DFT results

[DFT (PBEsol)] Ti2SrBaO6 (Pmm2, no. 25), at 9 GPa: static dielectric constant = 280; vs lab value: Ba0.5Sr0.5TiO3 (alloy, Pm-3m) at ambient pressure: static permittivity 1994 (ceramic, 298 K, at 100 MHz)
[DFT (PBE)] AlN (F-43m), -0.8% biaxial strain in the (110) plane: static dielectric constant = 8; vs lab value: AlN (F-43m): static permittivity 8.07 (film, from the ellipsometric dielectric function)
[DFT (PBEsol)] Mg3CdS4 (P-43m), -4.5% biaxial strain in the (111) plane, other dimensions held: static dielectric constant = 7
[DFT (PBEsol)] CaO2 (I4/mmm, no. 139): static dielectric constant = 20
[DFT-LDA] 4H-SiC (P63mc): static dielectric constant = 10; vs lab value: static permittivity 9.7 (4H, 300 K)
[DFT-LDA] CuBaTeF (P4/nmm, no. 129) (remark: doubtful): static dielectric constant = 13
[DFT (PBEsol)] GaLuO3 (P3m1, no. 156), -2.4% isotropic strain within the (0001) plane: static dielectric constant = 12
[DFT (PBE)] GaPSe4 (I-4, no. 82), -3.6% biaxial strain parallel to (001), zero out-of-plane strain: static dielectric constant = 11